Calculated properties

We ran PBEsol on a vanadium dopant on a Nb site in niobium molybdenum boride NbMoB₂ (space group Amm2, No. 38) (substituted fraction x = 1/7) and found that its density of electronic states g(E) within roughly 0.4 eV on either side of the Fermi level is 0.387 states/eV per atom.
We ran LDA on a neutral Mg-on-Sc antisite (Mg_Sc) in magnesium scandium oxide MgSc₃O (space group Pm3̄m, No. 221) (40-site supercell) and found that its density of electronic states g(E) within roughly 0.4 eV on either side of the Fermi level is 0.727 states/eV per atom.
We ran PBEsol on CuAg3Bi2O8 (space group P-1) and found that its density of electronic states g(E) within roughly 0.4 eV on either side of the Fermi level is 0.474 states/eV per atom and its enthalpy of mixing ΔH_mix from the I41/a end members Cu₂BiO₄ and Ag₂BiO₄ is 4.229 meV/atom.
We ran HSE06 on a Zr dopant on a Hf site (Zr_Hf) in Hf-Mn-In compound HfMn₄In (space group F4̄3m, No. 216) (substituted fraction x = 1/4) and found that its density of electronic states g(E) within roughly 0.4 eV on either side of the Fermi level is 0.457 states/eV per atom, its spin polarization ratio near the Fermi energy is -40.96 %, its total magnetization of the cell is 58.8 μB and its highest spin magnetic moment among all atomic sites is 4.139 μB.
We ran r2SCAN on a Li dopant on an Ag site (Li_Ag) in Ag-Al compound AgAl₄ (space group I4/mmm, No. 139) (substituted fraction x = 1/5) (remark: doubtful) and found that its density of electronic states g(E) within roughly 0.4 eV on either side of the Fermi level is 0.314 states/eV per atom.
We ran HSE06 on a Zr dopant on a vanadium site (Zr_V) in Nb-V-W compound Nb₂VW (space group P4/mmm, No. 123) (substituted fraction x = 1/8) (remark: not the ground state; doubtful) and found that its density of electronic states g(E) within roughly 0.4 eV on either side of the Fermi level is 1.003 states/eV per atom.
We ran r2SCAN on a Nb dopant on a vanadium site (Nb_V) in V-Cr compound VCr₃ (space group P4/mmm, No. 123) (substituted fraction x = 1/8) and found that its density of electronic states g(E) within roughly 0.4 eV on either side of the Fermi level is 0.590 states/eV per atom.
When the molybdenum cobalt germanide MoCoGe₄ (space group Pmc2₁, No. 26) is calculated with HSE06, the density of electronic states g(E) within roughly 0.4 eV on either side of the Fermi level is 0.268 states/eV per atom.
We ran LDA on a Si dopant on an Al site (Si_Al) (14-fold site) in La-Cr-Al compound LaCr₄Al₈ (space group C2/m, No. 12) (substituted fraction x = 1/16) and found that its density of electronic states g(E) within roughly 0.4 eV on either side of the Fermi level is 0.827 states/eV per atom, its spin polarization ratio near the Fermi energy is -2.76 %, its total magnetization of the cell is 2.213 μB and its highest spin magnetic moment among all atomic sites is 0.484 μB.
When a Ru dopant on a vanadium site (Ru_V) in hafnium titanium vanadium nitride Hf₃Ti₂VN₆ (space group P3m1, No. 156) (substituted fraction x = 1/4) is calculated with PBEsol, the density of electronic states g(E) within roughly 0.4 eV on either side of the Fermi level is 0.400 states/eV per atom, the spin polarization ratio near the Fermi energy is 4.44 %, the total magnetization of the cell is 1.595 μB and the highest spin magnetic moment among all atomic sites is 0.396 μB.
We ran BEEF-vdW on the lanthanum nickel oxide La₂NiO₄ (space group Cmce, No. 64) and found that its density of electronic states g(E) within roughly 0.4 eV on either side of the Fermi level is 0.257 states/eV per atom, its spin polarization ratio near the Fermi energy is -46.14 % and its highest spin magnetic moment among all atomic sites is 0.460 μB. In the lab, it shows an ordered moment of 1.7 μB (for Ni, roughly, by neutron diffraction).
We ran r2SCAN on a W dopant on a vanadium site (W_V) in titanium vanadium carbide Ti₃VC₂ (space group P6₃/mmc, No. 194) (substituted fraction x = 1/8) (remark: doubtful: the cells may differ in a second way, such as a distortion that only some of them made, so their differences needn't come from the stated change) and found that its density of electronic states g(E) within roughly 0.4 eV on either side of the Fermi level is 0.569 states/eV per atom.
We ran rev-vdW-DF2 on the Pt-Pd compound Pt₂Pd₃ (space group I4/mmm, No. 139) and found that its density of electronic states g(E) within roughly 0.4 eV on either side of the Fermi level is 1.641 states/eV per atom.
We ran r²SCAN+SOC on a neutral Ti-on-La antisite in BaLaTi2O5 (space group P4/mmm) (36-atom cell) and found that its density of electronic states g(E) within roughly 0.4 eV on either side of the Fermi level is 0.393 states/eV per atom.
When a Si dopant on a Ga site (Si_Ga) in hafnium gallium nitride Hf₃GaN₂ (space group P6₃/mmc, No. 194) (25% Si substitution) is calculated with rMGGAC, the density of electronic states g(E) within roughly 0.4 eV on either side of the Fermi level is 0.296 states/eV per atom.
When the Rh-Co-Al compound RhCoAl₂ (space group Fm3̄m, No. 225) is calculated with r²SCAN+rVV10, the density of electronic states g(E) within roughly 0.4 eV on either side of the Fermi level is 0.360 states/eV per atom.